First-principles data

NiB (space group #194), biaxially strained by +2% in the (0001) plane
functional: RPBE
density of states within about 0.2 eV of the Fermi level: 0.576 states/eV per atom
mean Fermi velocity: 3.599 10⁵ m/s
energy relative to the unstrained cell: 5.071 meV/atom
mean in-plane stress, positive in tension: 5.041 GPa

InB3N2P2 (space group #156)
functional: rev-vdW-DF2
density of states within about 0.2 eV of the Fermi level: 0.225 states/eV per atom

CuAu-ordered Ga2SbAs (space group P-4m2)
functional: DFT (PBEsol)
density: 5.458 g/cm³
mean distance to the nearest neighbour: 2.523 Å
lattice constant a: 4.167 Å
lattice constant c: 5.889 Å
mean distance from the Ga site to its 4 nearest neighbours: 2.553 Å

BaSrTi2O6 (space group Fm-3m)
functional: PBE+U
calculated smallest direct gap: 2.123 eV
observed: BaSrTi2O6 (alloy, Pm-3m): smallest direct gap = 3.96 eV (film, optical transmittance)

BiI2 (space group I4/mmm)
functional: r2SCAN+D3(BJ)
density of states within about 0.2 eV of the Fermi level: 0.551 states/eV per atom
mean Fermi velocity: 5.295 10⁵ m/s

Ir8GeSi7 (space group R3)
functional: MACE-MPA-0 (machine-learned potential)
bulk modulus: 277 GPa

Y2AsPO8 (space group #122)
functional: MACE-MPA-0 (machine-learned potential)
shear modulus (Hill average): 13.90 GPa
Young's modulus (Hill average): 39.15 GPa

MoReS4 (space group #164), P = 2 GPa
functional: PBE+D3(BJ)
volume: 16 Å³/atom

Ba2TiSnO6 (space group P4/mmm), at 12 GPa
functional: DFT (PBE)
remark: doubtful
hole mass (harmonic mean over directions): 1.437 m_e

Si2C3 (space group #160)
functional: SCAN
remark: doubtful: it includes the strain energy of another functional's geometry
formation energy: 0.4 eV/atom

GeBiSbTe4, ultrathin sheet
functional: DFT (PBEsol)
lattice constant a: 4.219 Å
mean distance to the nearest neighbour: 2.964 Å
height between the outermost atoms: 11.01 Å

CoAgAl (space group #156), biaxially strained by +0.8% in the (0001) plane
functional: r2SCAN meta-GGA
density of states within about 0.2 eV of the Fermi level: 0.396 states/eV per atom
mean Fermi velocity: 5.141 10⁵ m/s
spin polarisation near the Fermi level: -8.99 %
largest spin moment on one atom: 1.655 μB
energy relative to the unstrained cell: 1.546 meV/atom
mean in-plane stress, positive in tension: 2.071 GPa

cristobalite-type BPO4 (space group #82), -0.5% uniaxial strain parallel to [100]
functional: r2SCAN+D4
volume: 10 Å³/atom
observed: unstrained BPO4 (I-4): volume = 10.38 Å³/atom (diffraction)

Mo (space group #229)
functional: DFT-LDA
bulk modulus: 290 GPa
observed: bulk modulus = 259 GPa (polycrystal, 97.3% dense, ultrasonic interferometry with X-ray diffraction to 12 GPa)

MoCo2 (space group Fd-3m), +0.75% uniaxial strain along [001]
functional: MACE-MPA-0 (machine-learned potential)
energy relative to the unstrained cell: 0.473 meV/atom
uniaxial stress, positive in tension: 1.682 GPa

GaI3O9 (space group #173)
functional: HSE06@PBE
calculated band gap: 4.7 eV
observed: optical gap = 3.94 eV (at an unstated temperature, by optical measurement)

NiPS3 (space group #12), biaxially strained by -1% in the (001) plane
functional: PBE+D3(BJ)
calculated band gap: 0.4 eV
observed: unstrained NiPS3 (C2/m): band gap = 1.6 eV

B1 CdSe
functional: r2SCAN+rVV10
remark: without LO-TO splitting
highest zone-center phonon: 99 cm-1
observed: CdSe (wurtzite, P63mc): zone-centre TO phonon = 172 cm⁻¹ (E1 (E perpendicular to c))

Fe6GaSn (space group #187), magnetic ordering: ferromagnetic
functional: DFT (PBEsol)
lattice constant a: 5.226 Å
lattice constant c: 4.184 Å
density: 8.785 g/cm³
mean distance to the nearest neighbour: 2.489 Å

TaW2 (space group #69), biaxially strained by +2.4% in the (001) plane
functional: DFT (PBE)
lattice constant a: 3.293 Å
lattice constant b: 4.683 Å
lattice constant c: 13.32 Å
density: 17.74 g/cm³
mean distance to the nearest neighbour: 2.737 Å
shortest distance from W to its first shell of neighbours: 2.709 Å

GaAl2As2P (space group #8), +1.2% uniaxial strain parallel to [100]
functional: GFN1-xTB (tight binding)
energy relative to the unstrained cell: 1.005 meV/atom
uniaxial stress, positive in tension: 1.212 GPa

orthorhombic CrVO4
functional: AM05
remark: not the ground state
calculated band gap: 0.4 eV
observed: band gap = 2.62 eV (orthorhombic CrVO4-type (phase III), powder, 300 K, optical absorption)

Ba2ZrTiO6 (space group P4mm)
functional: rSCAN
remark: doubtful: it includes the strain energy of another functional's geometry
energy relative to the P4/mmm structure: 5.82 meV/atom

GeCSi6 (space group R3), -3% biaxial strain in the (0001) plane, other dimensions held
functional: LAK
density of states within about 0.2 eV of the Fermi level: 0.118 states/eV per atom